{"formula": "HfTa3Nb2C3", "sg": "P3m1", "xc": "DFT-r2SCAN", "density [g/cm³]": 12.21, "mean distance to the nearest neighbour [Å]": 2.203, "lattice constant a [Å]": 3.138, "lattice constant c [Å]": 15.04, "mean distance from the Hf site to its 3 nearest neighbours [Å]": 2.272}
{"formula": "Ta2IrPtCu2Al2", "sg": "P-4m2", "xc": "DFT-r2SCAN", "density [g/cm³]": 13.08, "mean distance to the nearest neighbour [Å]": 2.668, "lattice constant a [Å]": 4.380, "lattice constant c [Å]": 6.158, "mean distance from the Ta site to its 8 nearest neighbours [Å]": 2.677}
{"formula": "AlLa3Y2", "sg": "P4/mmm", "xc": "DFT-PBEsol", "density [g/cm³]": 5.560, "mean distance to the nearest neighbour [Å]": 3.377, "lattice constant a [Å]": 3.672, "lattice constant c [Å]": 13.77, "mean distance from the Al site to its 12 nearest neighbours [Å]": 3.365}
{"formula": "Ge2N2O", "sg": "Cmc21", "xc": "DFT-r2SCAN", "density [g/cm³]": 4.554, "mean distance to the nearest neighbour [Å]": 1.784, "lattice constant a [Å]": 9.330, "lattice constant b [Å]": 5.774, "lattice constant c [Å]": 5.124, "mean distance from Ge to its 4 nearest neighbours [Å]": 1.811, "measured": "a = 9.312, b = 5.755, c = 5.105 Å (time-of-flight neutron diffraction, on the paper's own axes)"}
{"formula": "LaSeF (lanthanum fluoroselenide)", "sg": "P63mc", "xc": "DFT-r2SCAN", "density [g/cm³]": 5.296, "mean distance to the nearest neighbour [Å]": 2.672, "lattice constant a [Å]": 4.263, "lattice constant c [Å]": 9.436, "mean distance from the La site to its 3 nearest neighbours [Å]": 2.508}
{"formula": "LaAgAlSi2", "sg": "I4mm", "xc": "DFT-r2SCAN", "density [g/cm³]": 5.453, "mean distance to the nearest neighbour [Å]": 2.700, "lattice constant a [Å]": 4.492, "lattice constant c [Å]": 9.960, "mean distance from the Ag site to its 5 nearest neighbours [Å]": 2.555}
{"formula": "ZnCd4S2Te3", "sg": "R3m", "xc": "DFT-r2SCAN", "density [g/cm³]": 5.369, "mean distance to the nearest neighbour [Å]": 2.598, "lattice constant a [Å]": 4.377, "lattice constant c [Å]": 53.79, "mean distance from the Zn site to its 4 nearest neighbours [Å]": 2.586}
{"formula": "Zr4Rh4BiSb3", "sg": "P-43m", "xc": "DFT-r2SCAN", "density [g/cm³]": 8.870, "mean distance to the nearest neighbour [Å]": 2.727, "lattice constant a [Å]": 6.324, "mean distance from Sb to its 4 nearest neighbours [Å]": 2.727, "mean distance from Bi to its 4 nearest neighbours [Å]": 2.773}
{"formula": "CaMg7Se8", "sg": "F-43m", "xc": "DFT-r2SCAN", "density [g/cm³]": 3.204, "mean distance to the nearest neighbour [Å]": 2.587, "lattice constant a [Å]": 12.04, "mean distance from Mg to its 4 nearest neighbours [Å]": 2.587, "mean distance from Ca to its 4 nearest neighbours [Å]": 2.759}
{"formula": "BaPt2Sn2", "sg": "I4/mmm", "xc": "DFT-r2SCAN", "density [g/cm³]": 9.976, "mean distance to the nearest neighbour [Å]": 2.869, "lattice constant a [Å]": 4.794, "lattice constant c [Å]": 11.08, "mean distance from the Pt site to its 4 nearest neighbours [Å]": 2.671}
{"formula": "HfRhPtAu", "sg": "Pmmm", "xc": "DFT-r2SCAN", "density [g/cm³]": 17.28, "mean distance to the nearest neighbour [Å]": 2.786, "lattice constant a [Å]": 3.834, "lattice constant b [Å]": 4.043, "lattice constant c [Å]": 4.175, "mean distance from the Hf site to its 12 nearest neighbours [Å]": 2.842}
{"formula": "LiGaSTe", "sg": "I212121", "xc": "DFT-r2SCAN", "density [g/cm³]": 4.006, "mean distance to the nearest neighbour [Å]": 2.435, "lattice constant a [Å]": 5.826, "lattice constant b [Å]": 6.138, "lattice constant c [Å]": 10.96, "mean distance from the Li site to its 4 nearest neighbours [Å]": 2.620}
{"formula": "MnPd5P", "sg": "P4/mmm", "xc": "DFT-PBEsol", "density [g/cm³]": 10.12, "mean distance to the nearest neighbour [Å]": 2.493, "lattice constant a [Å]": 3.877, "lattice constant c [Å]": 6.746, "mean distance from the Pd site to its first shell of neighbours [Å]": 2.611, "measured": "a = 3.899, c = 6.867 Å (tetragonal anti-CeCoIn5 type, 300 K, single-crystal XRD)"}
{"formula": "AgLiSn2Br6", "sg": "R3", "xc": "DFT-r2SCAN", "density [g/cm³]": 4.358, "mean distance to the nearest neighbour [Å]": 2.745, "lattice constant a [Å]": 7.456, "lattice constant c [Å]": 19.74, "mean distance from the Ag site to its 6 nearest neighbours [Å]": 2.892}
{"formula": "Heusler TiCo2Al", "case": "uniaxial [110] strain of +1%", "xc": "DFT-r2SCAN", "density [g/cm³]": 6.527, "mean distance to the nearest neighbour [Å]": 2.506, "shortest distance from Co to its first shell of neighbours [Å]": 2.506, "longest distance from Co to its first shell of neighbours [Å]": 2.525, "mean transverse strain [%]": -0.218}
{"formula": "YPt3B2", "sg": "P6/mmm", "xc": "DFT-r2SCAN", "density [g/cm³]": 13.68, "mean distance to the nearest neighbour [Å]": 2.424, "lattice constant a [Å]": 5.402, "lattice constant c [Å]": 3.341, "mean distance from the Pt site to its 4 nearest neighbours [Å]": 2.285}
{"formula": "Sr2Ca2Cd2As2SbP", "sg": "Cm", "xc": "DFT-HSE06", "density [g/cm³]": 4.678, "mean distance to the nearest neighbour [Å]": 2.851, "lattice constant a [Å]": 17.19, "lattice constant b [Å]": 4.433, "lattice constant c [Å]": 7.293, "β of the conventional cell [°]": 90.61}
{"formula": "MgHfCu2", "sg": "P4/mmm", "xc": "DFT-r2SCAN", "density [g/cm³]": 8.434, "mean distance to the nearest neighbour [Å]": 2.747, "lattice constant a [Å]": 3.184, "lattice constant c [Å]": 6.406, "mean distance from the Hf site to its 8 nearest neighbours [Å]": 2.731}
{"formula": "Ti6PdPt", "sg": "Pm-3", "case": "+1.5% biaxial strain parallel to (110)", "xc": "DFT-r2SCAN", "density [g/cm³]": 7.577, "mean distance to the nearest neighbour [Å]": 2.568, "shortest distance from Pt to its first shell of neighbours [Å]": 2.752, "longest distance from Pt to its first shell of neighbours [Å]": 2.860, "strain normal to the (110) plane [%]": -1.710}
{"formula": "BaSrCa3Te5", "sg": "Cm", "xc": "DFT-PBEsol", "density [g/cm³]": 4.777, "mean distance to the nearest neighbour [Å]": 3.187, "lattice constant a [Å]": 15.21, "lattice constant b [Å]": 4.590, "lattice constant c [Å]": 11.26, "β of the conventional cell [°]": 119.6}
{"formula": "In2Al2PAs3", "sg": "R3m", "xc": "DFT-r2SCAN", "density [g/cm³]": 4.490, "mean distance to the nearest neighbour [Å]": 2.487, "lattice constant a [Å]": 4.125, "lattice constant c [Å]": 40.62, "mean distance from the As site to its 4 nearest neighbours [Å]": 2.559}
{"formula": "Hg3S2Te", "sg": "P63mc", "xc": "DFT-r2SCAN", "density [g/cm³]": 7.561, "mean distance to the nearest neighbour [Å]": 2.604, "lattice constant a [Å]": 4.339, "lattice constant c [Å]": 21.37, "mean distance from the Hg site to its 4 nearest neighbours [Å]": 2.667}
{"formula": "YCoZnAl2", "sg": "I4mm", "xc": "DFT-r2SCAN", "density [g/cm³]": 5.171, "mean distance to the nearest neighbour [Å]": 2.495, "lattice constant a [Å]": 4.032, "lattice constant c [Å]": 10.56, "mean distance from the Co site to its 5 nearest neighbours [Å]": 2.367}
{"formula": "TiTe3 (titanium tritelluride)", "sg": "P4/mmm", "xc": "DFT-r2SCAN", "density [g/cm³]": 6.191, "mean distance to the nearest neighbour [Å]": 3.059, "lattice constant a [Å]": 4.327, "lattice constant c [Å]": 6.170, "mean distance from the Ti site to its 6 nearest neighbours [Å]": 3.068}